At the PBEsol level, a (100)-oriented WTiO₄ surface in Pmn2₁, No. 31 (8.5 Å film) shows a calculated band gap of 0.00 eV.

Experimentally, NaTaO3 (orthorhombic perovskite, Pnma) has a band gap of 4.0 eV. According to PBE, sodium metatantalate (NaTaO₃) in R3c, No. 161 has a calculated band gap of 2.77 eV.

In experiments on bulk SnO2 (rutile, P42/mnm), the band gap is 3.8 eV (powder, UV-vis-NIR diffuse reflectance). According to PBE, the (0001) surface of SnO2 in P3221 (8.5 Å film) has a calculated band gap of 1.73 eV.

At the HSE06 level, a (100)-oriented Sc₃In₂GaN₆ surface in C2/m, No. 12 (14.5 Å film) (remark: doubtful: the step to a band edge, which was taken from another method's bands, may not hold here) shows a calculated band gap of 0.38 eV.

At the HSE06 level, a sheet of NbOBrI in C2, No. 5 (2 layers) shows a calculated band gap of 1.82 eV.

Experimentally, Si0.5Ge0.5 (alloy, amorphous) has an optical gap of 1.43 eV (film, hydrogenated a-Si,Ge:H, about 50 at.% Ge, magnetron sputtered, Tauc plot). At the HSE06@PBE level, SiGe in P6̄m2, No. 187 shows a calculated band gap of 0.87 eV.

According to PBE0@PBE, SnGeSi₄O₁₂ in C2, No. 5 has a calculated band gap of 6.55 eV.

According to HSE06@PBE, WMoSTe3 in Pmc21 has a calculated band gap of 1.01 eV.